Computed values

compound  space group  system  measured  theory  result
NbHfGe4  F222, No. 22  (001) in-plane biaxial strain of -1.5%  -  GGA-PBE  cell length a 5.084 Å; cell length b 8.700 Å; unit-cell parameter c 9.113 Å; D_calc 9.260 g/cc; average nearest-neighbor distance ⟨d_NN⟩ 2.696 Å; shortest center-to-vertex distance in the Ge coordination polyhedron 2.683 Å
AlBN2  Cm, No. 8  -  -  GGA-PBEsol  cell length a 11.41 Å; cell length b 2.705 Å; unit-cell parameter c 8.789 Å; D_calc 2.988 g/cc; average nearest-neighbor distance ⟨d_NN⟩ 1.605 Å; lattice angle β of the conventional cell 126.0 °
Sn4SSeTe2  P2/m, No. 10  (001) in-plane biaxial strain of +1.5%  -  GGA-PBE  cell length a 7.638 Å; cell length b 4.428 Å; unit-cell parameter c 7.464 Å; D_calc 5.889 g/cc; average nearest-neighbor distance ⟨d_NN⟩ 3.039 Å; shortest center-to-vertex distance in the Sn coordination polyhedron 2.975 Å
NiMnBa2O6  P4/mmm, No. 123  uniaxial strain ε = -0.5% along [110]  -  GGA-PBE  cell length a 3.917 Å; unit-cell parameter c 8.102 Å; D_calc 6.468 g/cc; average nearest-neighbor distance ⟨d_NN⟩ 2.105 Å; shortest center-to-vertex distance in the O coordination polyhedron 1.907 Å; longest center-to-vertex distance in the O coordination polyhedron 1.959 Å
WTiSi4  Amm2, No. 38  -  -  r²SCAN  cell length a 3.843 Å; cell length b 3.374 Å; unit-cell parameter c 12.89 Å; D_calc 6.835 g/cc; average nearest-neighbor distance ⟨d_NN⟩ 2.545 Å; shortest center-to-vertex distance in the Ti coordination polyhedron 2.617 Å
Cu2LiF5  Cmcm, No. 63  -  -  GGA-PBEsol  cell length a 3.832 Å; cell length b 10.29 Å; unit-cell parameter c 9.723 Å; D_calc 3.968 g/cc; average nearest-neighbor distance ⟨d_NN⟩ 1.912 Å; shortest center-to-vertex distance in the F coordination polyhedron 1.880 Å
BaSrTi2O6  Fm-3m  +0.75% uniaxial strain along [111]  -  GGA-PBEsol  cell length a 7.887 Å; D_calc 5.642 g/cc; average nearest-neighbor distance ⟨d_NN⟩ 2.133 Å; shortest center-to-vertex distance in the Sr coordination polyhedron 2.780 Å; longest center-to-vertex distance in the Sr coordination polyhedron 2.797 Å; average lateral strain -0.169 %
AlGa5In2N8  P3m1, No. 156  (0001) in-plane biaxial strain of +1.6%  -  GGA-PBE  cell length a 3.344 Å; unit-cell parameter c 21.41 Å; D_calc 5.747 g/cc; average nearest-neighbor distance ⟨d_NN⟩ 1.983 Å; shortest center-to-vertex distance in the Al coordination polyhedron 1.883 Å; longest center-to-vertex distance in the Al coordination polyhedron 2.004 Å
chalcopyrite MgSiAs2  I-42d  -  a = 5.908, c = 10.6 Å  GGA-PBE  cell length a 5.967 Å; unit-cell parameter c 10.82 Å; D_calc 3.486 g/cc; average nearest-neighbor distance ⟨d_NN⟩ 2.449 Å
Co4B3  C2/c, No. 15  -  -  GGA-PBE  cell length a 6.296 Å; cell length b 4.905 Å; unit-cell parameter c 7.655 Å; D_calc 7.670 g/cc; average nearest-neighbor distance ⟨d_NN⟩ 1.964 Å; lattice angle β of the conventional cell 100.8 °
ZnCdMg2O4  P3m1, No. 156  external pressure of 1.5 GPa  -  DFT-LDA  cell length a 3.273 Å; unit-cell parameter c 10.64 Å; D_calc 4.888 g/cc; average nearest-neighbor distance ⟨d_NN⟩ 1.964 Å; shortest center-to-vertex distance in the Zn coordination polyhedron 1.933 Å; longest center-to-vertex distance in the Zn coordination polyhedron 1.979 Å
Mo2SSe3  P3m1  +2% biaxial strain in the (0001) plane  -  r2SCAN+D3(BJ)  cell length a 3.332 Å; unit-cell parameter c 12.72 Å; D_calc 6.254 g/cc; average nearest-neighbor distance ⟨d_NN⟩ 2.501 Å; shortest center-to-vertex distance in the S coordination polyhedron 2.433 Å; longest center-to-vertex distance in the S coordination polyhedron 2.433 Å